Calculated properties

Formula  Symmetry  System  Functional  Remark  Result  experiment
ordered WSe1.5Te0.5  -  2D form  RPBE  doubtful  IP 4.61 eV  -
AgBiGe2P4  I-4  -  GGA-PBE  -  atomic volume 24.1 Å^3/atom  -
BaCdFe4O8  Imm2  -  PBE+U  -  E_f -1.85 eV/atom  -
ReTcB4  C2/m  -0.75% biaxial strain in the (001) plane  MACE-MPA-0 (machine-learned potential)  -  atomic volume 9.0 Å^3/atom  -
ordered Ge0.75Si0.25O2  R-3, #148  +2.4% equibiaxial strain in (0001)  GGA-PBEsol  -  elastic strain energy 15.89 meV/atom; mean biaxial stress (tension positive) 12.55 GPa  -
ordered Ge0.375Si0.625  Cm, #8  pressure: 4 GPa  r²SCAN  -  cell length a 14.31 angstrom; lattice constant b 3.835 angstrom; c 6.632 angstrom; density 3.691 g/cm3; average distance from each atom to its closest neighbor 2.343 angstrom; minimum first-shell coordination distance d_min of Ge 2.352 angstrom  -
Ta2Zr  I4/mmm, #139  +3% uniaxial deformation along [001], cell otherwise fixed  PET-MAD-S 1.6 (machine-learned potential)  -  elastic strain energy 6.769 meV/atom; uniaxial stress (tension positive) 3.682 GPa  -
TlGaBi2  P4/mmm  -  GGA-PBEsol  -  E_f 0.04 eV/atom  -
PbCdSeTe  R3m  at 4.5 GPa  MACE-MPA-0 (machine-learned potential)  -  atomic volume 27.0 Å^3/atom  -
AgCu2Ni  P4mm, #99  -  SevenNet-l3i5 (machine-learned potential)  -  lowest ω_opt(Γ) (< 0 if imaginary) 83.69 cm⁻¹  -
BaO3Ti  P63/mmc, #194  -  PET-OMat-S (machine-learned potential)  -  atomic volume 15.2 Å^3/atom  BaO3Ti (R3m): volume 12.83 Å³/atom (diffraction)
AsGa2N  P3m1, #156  -  DFT-LDA  -  E_f -0.21 eV/atom  -
ordered In0.25Ga0.75N  Cm, #8  -0.5% equibiaxial strain in (100)  HSE06@PBE  -  computed band gap Eg 1.96 eV  In0.25Ga0.75N (alloy, P63mc): band gap 2.55 eV (film, 105 nm, 295 K, optical transmission)
Al2TaNbS8  C2  -  revPBE  -  computed band gap Eg 1.54 eV  -
B2O7SrTi2  R32, #155  -  GGA-PBEsol  -  magnetic moment per atom 0.17 μB/atom  -
AgNi2Sn  Fm-3m, #225  +0.8% equibiaxial strain in (111)  optB88-vdW  doubtful: it includes the strain energy of another functional's geometry  elastic strain energy -1.396 meV/atom  -
γ-GaSe  R3m, #160  +2% equibiaxial strain in (0001)  optB88-vdW  -  atomic volume 26.9 Å^3/atom  unstrained GaSe (P63/mmc): volume 24.24 Å³/atom (diffraction)
W2SSe3  Pmn21  -2.25% biaxial strain in the (001) plane  PBE+D3(BJ)  -  directionally averaged hole effective mass (harmonic mean) 0.931 m_0; elastic strain energy 16.09 meV/atom; mean biaxial stress (tension positive) -6.092 GPa  -
Al4F3N3  C2, #5  -  GGA-PBE  -  computed lowest direct bandgap 3.079 eV  -
ordered Cd0.4Zn0.6S0.6Se0.4  R3m, #160  -0.8% equibiaxial strain in (0001)  Stillinger-Weber (force field)  -  elastic strain energy 1.263 meV/atom; mean biaxial stress (tension positive) -1.107 GPa  -
zincblende GaSb  -  -  PET-OMat-S (machine-learned potential)  -  arithmetic mean of the Voigt and Reuss shear moduli 30.07 GPa; Young's modulus (Voigt–Reuss–Hill average) 73.96 GPa; stiffness matrix element C11 74.12 GPa; stiffness matrix element C12 31.41 GPa; stiffness matrix element C44 37.81 GPa; Poisson's ratio (Hill) 0.230  shear modulus 34 GPa (polycrystal, 298 K), Young's modulus 76 GPa (sphalerite), C11 88.42 GPa (zincblende, 298 K), C12 40.33 GPa (single crystal, 293 K, ultrasonic), C44 42 GPa (single crystal), Poisson's ratio 0.3 (sphalerite)
FeMnNi5Pd  Amm2, #38  -3.6% uniaxial deformation along [010]  GGA-PBE  -  maximum first-shell bond length around iron 2.640 angstrom; average Poisson strain 1.434 %  -
SSeSn  P63mc, #186  +1.5% equibiaxial strain in (0001)  PET-OMat-S+D3(BJ) (machine-learned potential)  -  atomic volume 24.6 Å^3/atom  -
Ni3PdGe4  Pm  -  r²SCAN  -  atomic volume 14.0 Å^3/atom  -
wurtzite MgS  -  -  PBE0  -  computed band gap Eg 5.15 eV  -
GeO2Zn  C2/m, #12  pressure: 4.5 GPa  rev-vdW-DF2  -  atomic volume 11.4 Å^3/atom  -
ordered Ge0.875Si0.125  P3m1, #156  -  r²SCAN  doubtful: it includes the strain energy of another functional's geometry  E_f 0.01 eV/atom  -
CsCuI3  P63/mmc  -  WC  doubtful: it includes the strain energy of another functional's geometry  E_f -0.84 eV/atom  -
ordered Hg0.5Zn0.5O  P3m1, #156  -  MACE-MPA-0 (machine-learned potential)  -  atomic volume 15.1 Å^3/atom  -
SSeW  -  2D form, in-plane εxx = εyy = -1.5%  GGA-PBEsol  -  elastic strain energy 7.653 meV/atom; mean normal membrane stress (tension positive) -2.699 N/m  -
Cu2InO4Sc  P-3m1, #164  -3% biaxial strain in (0001), no Poisson relaxation  GGA-PBE  -  effective mass of electrons 0.49 m_0  -
InNaS2  R-3m, #166  +2.4% equibiaxial strain in (0001)  DFT-LDA  -  atomic volume 20.6 Å^3/atom  unstrained InNaS2 (R-3m): volume 20.76 Å³/atom (diffraction)